ordered Ta₂.₅Nb₂.₅N₆ in P321; MACE-MPA-0 (machine-learned potential); volume: 11 Å³/atom
RuNiGeSi in P4mm; GGA-PBEsol; formation energy: -0.4 eV/atom
RhPtGa₂ in P4/mmm; GGA-PBEsol (remark: without LO-TO splitting); highest zone-center phonon frequency: 225 cm-1
ScInAl2N4 in P2/m; GGA-PBE; calculated smallest direct gap: 1.922 eV
Mg₂ZnO₃ in P3̄m1, -1.5% uniaxial strain along [0001]; r²SCAN; static dielectric constant: 13
AgBiOTe in P4/nmm, +2.25% shear strain between [100] and [001]; GGA-PBEsol; mean distance to the nearest neighbour: 2.599 Å; shortest distance from O to its first shell of neighbours: 2.355 Å; longest distance from O to its first shell of neighbours: 2.372 Å
SrMn2As2 in P-3m1, on the lattice of SrMn2P2; r²SCAN; density of states within about 0.2 eV of the Fermi level: 0.617 states/eV per atom; spin polarisation near the Fermi level: -8.97 %; largest spin moment on one atom: 2.746 μB; vs expt.: unstrained SrMn2As2 (trigonal CaAl2Si2-type, P-3m1): ordered moment = 3.6 μB (for Mn, neutron diffraction)
Ba4BiSb in I4mm; GGA-PBE; volume: 45 Å³/atom
ordered Ta₀.₂Nb₀.₈N in P6̄m2; GGA-PBEsol; volume: 11 Å³/atom
Cs2Ge2Br3I3 in Pmmm; GGA-PBEsol (remark: doubtful: it includes the strain energy of another functional's geometry); formation energy: -1.1 eV/atom
Nb₃W₂Mo₂ in Fmm2, +0.75% biaxial strain in the (001) plane; r²SCAN; longest distance from Nb to its first shell of neighbours: 3.323 Å; strain normal to the (001) plane: -0.908 %
WMo3S8 in Cmcm; rev-vdW-DF2; formation energy: -1.1 eV/atom